[GFN1-xTB (tight binding)] titania(B) [C2/m], [010] axis strained by -3%, remaining dimensions unchanged: computed smallest valence-to-conduction band gap at the same k-point = 2.171 eV [measured: unstrained TiO2 (anatase, I41/amd): smallest direct gap = 3.5 eV]
[GGA-PBEsol] SnSiO4 [P2], at 6 GPa: computed smallest valence-to-conduction band gap at the same k-point = 2.384 eV
[HSE06@PBE] Sn₂SSe, two-dimensional crystal, uniaxial strain εxx = +2.4%, x ∥ shortest lattice vector: computed smallest valence-to-conduction band gap at the same k-point = 1.305 eV
[rev-vdW-DF2] trigonal WMoSeTe₃ [P3m1], -1% (0001) biaxial strain: computed smallest valence-to-conduction band gap at the same k-point = 0.800 eV
[PBEsol+D3(BJ)+SOC] Ga4PAs2Sb [Cm] (remark: doubtful: the gap is so narrow that the bands may be crossed or inverted): computed smallest valence-to-conduction band gap at the same k-point = 0.041 eV
[LDA] orthorhombic Y₃BiO₄Se₂ [Amm2]: computed smallest valence-to-conduction band gap at the same k-point = 1.990 eV
[r²SCAN] cubic Mg₄TiSnO₈ [F4̄3m], +3% shear deformation between [110] and [001]: computed smallest valence-to-conduction band gap at the same k-point = 3.610 eV
[GGA-PBE] trigonal tellurium: computed smallest valence-to-conduction band gap at the same k-point = 0.202 eV [measured: band gap = 0.33 eV (298 K)]
[PBE0] BaFCl [F-43m], at 8 GPa: computed smallest valence-to-conduction band gap at the same k-point = 8.973 eV
[r²SCAN] rhombohedral CuBiBr₄ [R3̄m]: computed smallest valence-to-conduction band gap at the same k-point = 0.856 eV
[LDA] Zr3Hf2O10 [C2/m], on the lattice of Zr3Ti2O10: computed smallest valence-to-conduction band gap at the same k-point = 3.651 eV
[GLLB-SC] orthorhombic GeSi₂O₆ [C222]: computed smallest valence-to-conduction band gap at the same k-point = 8.216 eV
[RPBE] Ag5Ti2F13 [C2/m], +1% biaxial strain in the (001) plane: computed smallest valence-to-conduction band gap at the same k-point = 1.919 eV
[r²SCAN] cubic perovskite strontium titanium oxide, same cell size and shape as BaTiO₃: computed smallest valence-to-conduction band gap at the same k-point = 2.529 eV [measured: unstrained SrTiO3 (perovskite, Pm-3m): smallest direct gap = 3.75 eV (ellipsometry)]
[HSE06@PBE] tetragonal WMoO₆ [P4cc], -1% (001) biaxial strain: computed smallest valence-to-conduction band gap at the same k-point = 2.543 eV
[LDA] antifluorite K2Se [Fm-3m]: computed smallest valence-to-conduction band gap at the same k-point = 2.294 eV
[GLLB-SC] orthorhombic strontium selenogallate (SrGa₂Se₄) [Cccm], +2.4% (010) biaxial strain: computed smallest valence-to-conduction band gap at the same k-point = 3.345 eV
[HSE06@PBE] orthorhombic Na₄Cl₃Br [Pmmm]: computed smallest valence-to-conduction band gap at the same k-point = 4.814 eV
[GW (G0W0@PBE)] tetragonal HfZr₃O₈ [P4̄m2], -1% uniaxial deformation along [110]: computed smallest valence-to-conduction band gap at the same k-point = 5.731 eV
[HSE] tetragonal hafnium zirconate (HfZrO₄) [P4̄m2], -1.5% (100) biaxial strain: computed smallest valence-to-conduction band gap at the same k-point = 5.981 eV
[HSE06@PBE] CdZn3S2Se2 [P3m1], -1.2% biaxial strain in the (0001) plane: computed smallest valence-to-conduction band gap at the same k-point = 1.534 eV
[HSEsol] orthorhombic TiSi₂O₆ [C222]: computed smallest valence-to-conduction band gap at the same k-point = 6.074 eV
[GGA-PBEsol] monoclinic Sn₅O₆ [P2₁/c]: computed smallest valence-to-conduction band gap at the same k-point = 1.768 eV
[HSE] orthorhombic tin(II) selenide [Pnma], +1.5% shear deformation between [001] and [100]: computed smallest valence-to-conduction band gap at the same k-point = 1.147 eV [measured: unstrained SnSe (Pnma): smallest direct gap = 1.3 eV (bulk)]
[r²SCAN+D4] tetragonal KBa₄Sb₃O [I4/mcm], -1.5% (010) biaxial strain: computed smallest valence-to-conduction band gap at the same k-point = 1.321 eV
[GGA-PBE] trigonal trimagnesium diarsenide, +2% biaxial strain parallel to (101̄0), zero out-of-plane strain: computed smallest valence-to-conduction band gap at the same k-point = 0.816 eV [measured: unstrained Mg3As2 (cubic, Ia-3): band gap = 2.6 eV]
[GGA-PBEsol] As2Se3, sheet: computed smallest valence-to-conduction band gap at the same k-point = 1.622 eV
[HSE06@PBE] tetragonal tungstic oxide [P4/ncc]: computed smallest valence-to-conduction band gap at the same k-point = 2.384 eV [measured: WO3 (P21/c): smallest direct gap = 3.5 eV (direct optical gap, photoelectrochemical)]
[HSE06@PBE] trigonal HfSn₃S₇Se [P3m1], under 3 GPa: computed smallest valence-to-conduction band gap at the same k-point = 1.896 eV
[HSE06@PBE] orthorhombic AsTaO₄ [Cmmm], same cell size and shape as SbTaO₄: computed smallest valence-to-conduction band gap at the same k-point = 2.834 eV
[HSE06@PBE] monoclinic HfSi₂O₆ [C2], +0.8% (001) biaxial strain: computed smallest valence-to-conduction band gap at the same k-point = 6.964 eV
[GGA-PBE] fluorite hafnium dioxide: computed smallest valence-to-conduction band gap at the same k-point = 3.761 eV [measured: HfO2 (monoclinic, P21/c): smallest direct gap = 5.61 eV (powder, 300 K, diffuse reflectance)]